Within PET-MAD-S 1.6 (machine-learned potential), trigonal LaP2Pd2Sr (P-3m1, trigonal) is found to have a formation energy from the elements of -1.31 eV per atom. Within SCAN+rVV10, Rb4RuO4 (C2/m) (+1.12% shear strain between [100] and [010]) is found to have a magnetization M of 0.22 μB per atom. Within HSE06+D3, alpha-CO (P213) (at 1.5 GPa) is found to have a V/N of 17.7 Å³ per atom. triclinic Cu2Ga2Hg2S5Te (P1, triclinic) (on the lattice of Cu2Hg2In2TeS5) was studied in HSE06, where its computed smallest valence-to-conduction band gap at the same k-point equals 0.364 eV. beta-BeO (+4.5% uniaxial strain along [100]) was studied in HSE06, where its computed energy band gap equals 8.94 eV. As measured, unstrained BeO (P63mc) has a band gap of 10.59 eV (ground-state structure, not zinc-blende; at Γ). 8H-SiC (P63mc) was studied in PBEsol (remark: without LO-TO splitting), where its highest optical phonon frequency at Γ equals 941 1/cm. As measured, SiC (3-layer polytype, F-43m) has a highest zone-centre phonon of 795 cm⁻¹ (Raman). Within DD-r²SCANH, monoclinic Al2Li2Se3Te (C2, monoclinic) is found to have a computed energy band gap of 4.22 eV. orthorhombic FH2K3 (Immm, orthorhombic) (at 1.5 GPa) was studied in PBEsol+D3(BJ), where its computed energy band gap equals 3.68 eV. rhombohedral LiNbO3 (R3c, rhombohedral) was studied in PBEsol (remark: without LO-TO splitting), where its highest optical phonon frequency at Γ equals 876 1/cm. Experimentally, LiNbO3 (R-3) has a highest zone-centre phonon of 738 cm⁻¹ (powder, Raman scattering). tetragonal NiRuSn2Ta2 (I-42d, tetragonal) was studied in MACE-MPA-0 (machine-learned potential) (remark: without LO-TO splitting), where its highest optical phonon frequency at Γ equals 231 1/cm. Within PBEsol, cubic Na2Rh (Fm-3m, cubic) (at 1 GPa) (remark: doubtful; without LO-TO splitting) is found to have a highest optical phonon frequency at Γ of 178 1/cm. Within HSE06, orthorhombic Mo3ReV4 (Fmmm, orthorhombic) is found to have a computed energy band gap of 0.00 eV. Within PBEsol, orthorhombic BaBiInS5Sr (Cmc21, orthorhombic) is found to have a formation energy from the elements of -1.30 eV per atom. MgSe (R3m) (+0.8% uniaxial strain along [1-100]) was studied in r²SCAN, where its V/N equals 26.3 Å³ per atom. hexagonal GaInP3Sc (P63mc, hexagonal) was studied in PBEsol (remark: without LO-TO splitting), where its highest optical phonon frequency at Γ equals 381 1/cm. Within PBEsol+DMFT, orthorhombic CuNbRhRu (Pmmm, orthorhombic) (on the lattice of NbRuNiCu) is found to have a largest long-lived d-shell local moment in the paramagnetic state of 0.165 μ_B, an instantaneous d-shell moment (maximum over sites) of 1.700 μ_B and a quasiparticle mass renormalisation of 1.166. Within optB86b-vdW, tetragonal Ca2CuO4 (I4/mmm, tetragonal) is found to have a V/N of 11.7 Å³ per atom. Within PBEsol, orthorhombic B2CrW (Amm2, orthorhombic) is found to have an electronic density of states near the Fermi level (within about 0.2 eV) of 0.567 states/eV per atom and an average vF of 4.208 10⁵ m/s. Within PET-OMAD-S (machine-learned potential), rhombohedral AuGaIn2 (R3m, rhombohedral) is found to have a B0 of 57 GPa. Within r²SCAN, tetragonal Au2NiZn3 (P4/mmm, tetragonal) (remark: doubtful) is found to have an isotropically averaged Drude plasma energy of 7.565 eV and an in-plane Drude plasma frequency of 7.911 eV. monoclinic Br4ClITi2 (Pm, monoclinic) (on the lattice of Zr2IClBr4) was studied in HSE06+D3(BJ), where its computed energy band gap equals 1.73 eV. tetragonal CaGa3La2 (P4/mmm, tetragonal) was studied in LDA, where its formation energy from the elements equals -0.53 eV per atom. C49 Si2Zr (at 9 GPa) was studied in r²SCAN, where its longest Si–X distance (X = first-shell neighbor) equals 2.910 Å and its dilatation ΔV/V equals -6.081 %. Within r²SCAN, tetragonal AlLi2O4Y (I-42m, tetragonal) is found to have a V/N of 10.2 Å³ per atom.